{"compound": "YB₂", "space_group": "Cmmm", "measured": "YB2 (P6/mmm): volume 11.98 Å³/atom (diffraction)", "method": "PBEsol", "volume per atom [Å3/atom]": 11.8}
{"compound": "CdAl₄O₇", "space_group": "C2/c", "method": "PBEsol", "calculated maximum gap around the Fermi energy [eV]": 3.202, "calculated E_gap (HOMO-LUMO) [eV]": 3.202}
{"compound": "Sn₃GeSi₂", "space_group": "P3m1", "system": "Oᵢ⁰, 24-atom cell, from the pure elements", "method": "PBE+D3", "remark": "doubtful: it includes the strain energy of another functional's geometry", "E_form [eV]": -2.21}
{"compound": "Ca₆Pb₂NSe", "space_group": "Fm-3m", "system": "Cl_{Se}, 1 in 4", "method": "PBEsol", "substitution energy E_sub [eV]": -0.76}
{"compound": "MnO₂", "system": "(100) surface slab, about 9 Å thick, with Se for the outermost O", "method": "r2SCAN", "net spin moment [μB/atom]": 1.04}
{"compound": "ScVSi₄", "space_group": "F222", "system": "(110) facet, 8.3 Å film", "method": "PBEsol", "⟨d_NN⟩ [angstrom]": 2.470, "film thickness t from the outermost nuclear positions [angstrom]": 7.049, "minimum atomic pair distance r_min [angstrom]": 2.393}
{"compound": "Ti₅C₂N₃", "space_group": "C2/m", "system": "(100) facet, 6.7 Å film", "method": "PBEsol", "remark": "doubtful: the k-mesh, or the interpolation on it, may be too coarse", "electronic density of states near the Fermi level (within about 0.2 eV) [states/eV per atom]": 0.307}
{"compound": "La₂NiS₄", "space_group": "I4/mmm", "system": "(100) facet, 9.4 Å film", "method": "PBE", "calculated band gap [eV]": 0.00}